Calculated properties

When bulk CuInS2 (chalcopyrite, I-42d) is measured, the band gap is 1.5 eV. At the HSE03+SOC level, the (100) facet of orthorhombic copper indium sulfide (CuInS₂) (Pnma, #62) (6.4 Å slab) shows a calculated smallest direct gap of 2.065 eV.
At the HISS+SOC level, the (010) facet of monoclinic Al₂Cs₂P₂S (C2/m, #12) (9.9 Å slab) shows a calculated smallest direct gap of 2.616 eV.
According to GW (G₀W₀@PBEsol), MgPbSSe (P-6m2) has a calculated smallest direct gap of 1.345 eV.
At the HSE06 level, the (010) facet of orthorhombic Hg₃STe₂ (Imm2, #44) (13.4 Å slab) shows a calculated smallest direct gap of 0.801 eV.
At the rMS-RPBEl level, the (010) facet of monoclinic Al₂Ga₂AsSb₃ (Cm, #8) (8.5 Å slab) shows a calculated smallest direct gap of 1.282 eV.
At the PBEsol level, the (010) facet of monoclinic Ga₂Ge₂O₇ (P2₁/c, #14) (4.9 Å slab) shows a calculated smallest direct gap of 2.047 eV.
According to r2SCAN+rVV10, the (11-20) facet of rhombohedral Ni₂TiZrGe₂ (R3m, #160) (4.0 Å slab) has a calculated smallest direct gap of 0.404 eV.
As measured, bulk YNbO4 (monoclinic fergusonite, C2/c) has a band gap of 4.55 eV (powder, UV-vis diffuse reflectance). According to HSE06, the (010) facet of monoclinic yttrium niobate (YNbO₄) (P2/c, #13) (5.4 Å slab) has a calculated smallest direct gap of 5.598 eV.